Computed values

crystal; symmetry; case; functional; remark; average volume per atom [Å3/atom]; observed
Au4Sc; No. 87; -; PBEsol; -; 17; -
SSeZr3; No. 63; -; r2SCAN+rVV10; -; 20; -
Ta3Tl; P4/mmm; at 1.5 GPa; r2SCAN+rVV10+SOC; -; 18; -
MgHgZn2O4; Pmm2; -; r2SCAN; -; 13; -
Bi3Cd2KMg2; No. 166; -; PBEsol+D3(BJ); -; 30; -
AlMn2Mo; No. 225; -; r2SCAN; doubtful; 14; -
NiAs-type cobaltous sulfide; -; -; r2SCAN; -; 12; volume = 12.66 Å³/atom (diffraction)
zirconium dialuminide; No. 191; ε_[1-100] = -1.5%, uniaxial; HSE06; -; 18; -
PtRuSc2; No. 123; -; r2SCAN; -; 17; -
AgAsLi2S4; No. 121; +4.5% (100) biaxial strain; PET-OMat-S (machine-learned potential); -; 22; -
Ga4AlN5; I-4m2; at 8 GPa; PBEsol; -; 11; -
elemental sulfur; No. 63; at 2 GPa; rVV10; -; 22; S (Fddd) at ambient pressure: volume = 25.76 Å³/atom (298 K, diffraction)
Co3PtSi4; R3; -; PET-OMat-S (machine-learned potential); -; 12; -
ScZr4In; Cmmm; -; HSEsol; -; 23; -
KSbZn; No. 216; -; r2SCAN+D3(BJ); -; 27; KSbZn (P63/mmc): volume = 31.24 Å³/atom (diffraction)
SrAg6F8; R-3; -1.5% uniaxial strain along [1-100]; r2SCAN; -; 16; -